First-principles data

formula	symmetry	system	theory	remark	calculated band gap [eV]	experiment
NiPdGe₂	P2₁/m, #11	+3% biaxial strain in the (010) plane	PBE	-	0.00	-
daubréelite (iron chromium sulfide)	-	-1.5% biaxial strain in the (001) plane	PBEsol	not the ground state	0.00	-
WVN₂Se₂	P4/mmm, #123	+3% biaxial strain in the (001) plane, other dimensions held	r2SCAN+rVV10	-	0.00	-
AlSc₂YN₄	Cm, #8	-	PBEsol	-	0.35	-
NiPdFe₂	P3m1, #156	at 10 GPa	PBEsol	-	0.00	-
WMoSe4	P-3m1	+4.5% biaxial strain in the (0001) plane, other dimensions held	GFN1-xTB (tight binding)	-	0.38	Mo0.5W0.5Se2 (monolayer, P63/mmc): optical gap = 1.57 eV (monolayer, 300 K, photoluminescence)
α-GeSe	Pnma	-	LDA	-	0.57	band gap = 1.16 eV (orthorhombic)
marcasite-type RuSb2	Pnnm	+2.4% biaxial strain in the (001) plane, other dimensions held	B3LYP	-	1.07	unstrained RuSb2 (marcasite, Pnnm): band gap = 0.29 eV (single crystal, electrical resistivity)
ilmenite-type LiNbO3	R-3	-	HSE06@PBE	-	5.90	LiNbO3 (R3c): optical gap = 3.7 eV (298 K)
TiWTe₄	Cm, #8	-	rev-vdW-DF2	-	0.00	-
TiHfMgSrO₆	F4̄3m, #216	at 4 GPa	HSEsol	-	3.07	-
K₂HCl	P4/mbm, #127	on the lattice of Tl2HCl	PBEsol	-	3.16	-